tetragonal CdPbP2 (P-4m2) by SevenNet-l3i5 (machine-learned potential) => elastic stiffness coefficient c44 25.20 GPa, Poisson's ratio (Hill) 0.318, polycrystalline P-wave velocity 3.708 km/s, transverse sound velocity v_t of the polycrystalline aggregate 1.916 km/s, elastic Debye temperature θ_D 209.2 K
trigonal BaPb2Te3 (P-3m1) by HSE06 => photon energy at which the absorption coefficient reaches 10 μm⁻¹ 2.399 eV, reflectivity R(λ = 589 nm) 37.65 %, optical constant n at 589 nm 4.174, extinction coefficient at 589 nm 0.085, optical constant n at 193 nm 0.912, extinction coefficient at 193 nm 1.371
monoclinic Hf4CoNi3Si4 (Pm) by MACE-MPA-0 (machine-learned potential) => incompressibility 166 GPa
SnGe5Pb2 (Pmm2), -2.25% uniaxial strain along [001], other dimensions held by PBEsol => calculated VBM–CBM gap 0.00 eV
rhombohedral In2Tl2Al3As7 (R3m) by r2SCAN => cell volume per atom 26.6 A^3/atom
trigonal RaIrPtO6 (P312) by GAM => electronic DOS in a window of about ±0.4 eV centered on the Fermi energy 0.357 states/eV per atom, near-E_F spin polarization -11.70 %, maximum site-projected spin moment 1.255 μ_B
orthorhombic IrCo6Ni5 (Cmmm), +3% [001] uniaxial strain by HSE06 => electronic DOS in a window of about ±0.4 eV centered on the Fermi energy 0.411 states/eV per atom, near-E_F spin polarization -43.74 %, maximum site-projected spin moment 2.193 μ_B
orthorhombic Cd4SeTeS2 (Amm2), biaxially strained by -1.6% in the (100) plane by LDA => calculated VBM–CBM gap 0.33 eV
rhombohedral Cd2Sn2ZnSe5 (R3m), at 3 GPa by r2SCAN => cell volume per atom 22.7 A^3/atom
tetragonal RhCo2Ni2Al5 (P4/mmm) by TM (remark: doubtful: the cell isn't fully relaxed) => formation enthalpy -0.71 eV per atom
tetragonal ZnHg4Se2Te3 (I-4m2), biaxially strained by +1% in the (001) plane by PBEsol => cell volume per atom 31.2 A^3/atom
tetragonal Ti4CuNi (P4/mmm), at 2 GPa by mBEEF => electronic DOS in a window of about ±0.2 eV centered on the Fermi energy 0.629 states/eV per atom
tetragonal MnCoGa (I4mm) by PBEsol => formation enthalpy -0.12 eV per atom
cubic SrPtPb (P2_13), biaxially strained by +3% in the (001) plane by rSCAN => electronic DOS in a window of about ±0.4 eV centered on the Fermi energy 0.481 states/eV per atom
KNaSe (P4/nmm) by PBEsol+SOC => calculated VBM–CBM gap 1.88 eV
monoclinic Cs2CdSbH (P2_1/m) by r2SCAN => photon energy at which the absorption coefficient reaches 10 μm⁻¹ 1.942 eV, reflectivity R(λ = 589 nm) 30.32 %, optical constant n at 589 nm 3.232, extinction coefficient at 589 nm 0.803, optical constant n at 193 nm 1.074, extinction coefficient at 193 nm 1.332
trigonal Sn4TiS4Se6 (P3m1) by PET-OMat-S+D3(BJ) (machine-learned potential) => formation enthalpy -0.57 eV per atom
tetragonal Ti3Ni4 (I4/mmm), at the lattice parameters of Ti3Pd4 by HSE06 => calculated VBM–CBM gap 0.00 eV
rhombohedral KNaSrCaI6 (R3) by PBEsol => conduction-band effective mass 0.30 m₀
CuC4N6 (P42/mnm) by SCAN+rVV10 => harmonic mean of the directional hole effective masses 2.236 m₀, maximum site-projected spin moment 0.727 μ_B [measured: CuC4N6 (Pnnm): ordered moment 1.05 μB (powder, for Cu)]
tetragonal Rh5Zn4Al (P4/mmm) by PET-OMAD-S (machine-learned potential) (remark: without LO-TO splitting) => highest Γ-point phonon frequency 337 cm^-1
rhombohedral Ta2TiCo9 (R3m) by MACE-MPA-0 (machine-learned potential) => frequency of the lowest Γ-point optical mode (negative values denote imaginary frequencies) 77.02 cm^-1
rhombohedral MgCdIn4Se8 (R3m) by PET-OMat-S (machine-learned potential) => elastic stiffness coefficient c44 11.57 GPa, Poisson's ratio (Hill) 0.369, polycrystalline P-wave velocity 3.557 km/s, transverse sound velocity v_t of the polycrystalline aggregate 1.620 km/s, elastic Debye temperature θ_D 180.4 K
tetragonal Ac2HfN2O2 (I4/mmm) by revPBE0 => reflectivity R(λ = 589 nm) 16.74 %, optical constant n at 589 nm 2.385, extinction coefficient at 589 nm 0.000, optical constant n at 193 nm 2.531, extinction coefficient at 193 nm 1.268